First-principles data

crystal  space group  system  theory  result  experiment
LaNiCd  Cmcm  -  r2SCAN meta-GGA  modulus of elasticity in shear 20 GPa; Young's modulus E 54 GPa  -
inverse Heusler Fe₂CoGe  -  -  r2SCAN meta-GGA  max. atomic moment 2.84 μB; magnetisation μ_0M 1.49 T; magnitude of the spin polarisation P at the Fermi energy 40 %; magnetic energy difference ΔE = E_other − E_FM (lowest-energy other order) 100 meV per magnetic atom  saturation moment per atom = 1.25 μB (polycrystal, 5 K, SQUID magnetometry at 5 T)
rhombohedral perovskite BiAlO₃  -  -  r2SCAN+rVV10  modulus of elasticity in shear 79 GPa; Young's modulus E 200 GPa  -
Ti₃Co₅  Im3̄m  -  a learned potential, harmonic, on a structure that the potential relaxed and DFT didn't  frequency of the softest zone-centre optic mode with a machine-learning interatomic potential (negative when imaginary) 54 1/cm; ML-potential frequency of the top Gamma-point phonon excluding the LO shift 315 1/cm; MLIP-predicted frequency of the softest cell-doubling mode (negative for an unstable mode) 46 1/cm; wavenumber of the largest imaginary mode from a machine-learned force field (written as negative, 0 if absent) 0 1/cm; highest phonon frequency from a machine-learned interatomic potential 328 1/cm; average phonon frequency from a machine-learning interatomic potential 187 1/cm  -
CuScSeS  P3m1  -  HSE06 hybrid DFT  calculated E_gap 1.70 eV  -
Zr₄NbTe₄  I4/m  -  r2SCAN+rVV10  D_calc 7.29 g cm⁻³; energy above the lowest-energy combination of other phases 12 meV/atom; cohesive energy (E_coh) 5.47 eV per atom; Fermi-level density of states 0.45 per eV per atom  -
ZnMoO4  P2/c  -  G0W0 with the Bethe-Salpeter equation (from r2SCAN)  calculated G0W0+BSE optical gap 3.27 eV; lowest direct excitonic transition energy from G₀W₀ and the Bethe–Salpeter equation 3.27 eV; calculated electron–hole binding energy counted in the optical gap E_opt 0.37 eV  band gap = 3.17 eV (powder, diffuse reflectance)
ScInSe2  R-3m  -  r2SCAN+rVV10  net magnetization 0.00 μB/atom  -
CsCl-type thorium monoantimonide  -  -  r2SCAN meta-GGA  E_form -0.93 eV per atom  -
Zr₂S  Pnnm  (010)-oriented surface  DFT (PBEsol)  specific surface energy 1.61 J m-2  -
Sr₂(CN₂)Cl₂  C2/m  -  HSE06 hybrid DFT  calculated minimum direct band gap 5.95 eV  -
LaFe₉Si₄  I4/mcm  -  r2SCAN meta-GGA  D_calc 6.61 g cm⁻³; energy above the lowest-energy combination of other phases 33 meV/atom; cohesive energy (E_coh) 4.90 eV per atom; Fermi-level density of states 0.67 per eV per atom  -
Ba₄GdCu₃O₉  Pm3̄n  -  r2SCAN meta-GGA  volume 15.6 Å³ per atom  -
Bi₆Cr₂O₁₅  Ccc2  -  HSE06 hybrid DFT  net magnetization 0.00 μB/atom  -
lithium metagermanate (Li₂GeO₃)  Cmc2₁  -  the RPA on the volume (on r2SCAN's orbitals)  volume in the random-phase approximation 10.54 Å³ per atom  volume = 10.66 Å³/atom (diffraction)
TlAuS₂  P4/mbm  -  HSE06 hybrid DFT  calculated E_gap 0.78 eV  -
SrAg₃Sb₂  P3̄m1  -  r2SCAN meta-GGA  D_calc 7.33 g cm⁻³; energy above the lowest-energy combination of other phases 77 meV/atom; cohesive energy (E_coh) 2.94 eV per atom; Fermi-level density of states 0.56 per eV per atom  -
Fe₃Ge₂Si  P6/mmm  -  r2SCAN meta-GGA  net magnetization 0.00 μB/atom  -
MnP-type nickel monosilicide  Pnma  -  r2SCAN meta-GGA  D_calc 6.06 g cm⁻³; energy above the lowest-energy combination of other phases -28 meV/atom; cohesive energy (E_coh) 5.14 eV per atom; Fermi-level density of states 0.25 per eV per atom  density = 5.86 g/cm³ (B31 (MnP type))
BeB₂C₂  Pmmn  -  r2SCAN+rVV10  E_form -0.15 eV per atom  -
Na₃Mn₂SbO₆  C2/m  -  r2SCAN+U  D_calc 4.69 g cm⁻³; energy above the lowest-energy combination of other phases -32 meV/atom  -
Pd₉Si₂  Pnma  (011)-oriented surface  r2SCAN meta-GGA  specific surface energy 1.61 J m-2  -
ThNi₅  P6/mmm  (112̄0)-oriented surface  r2SCAN meta-GGA  electron work function 3.97 eV  -
CaIn₂SnN₄  I4̄2m  -  the RPA on formation and cohesion (on r2SCAN's orbitals)  cohesive energy E_coh from ACFDT-RPA 3.85 eV per atom  -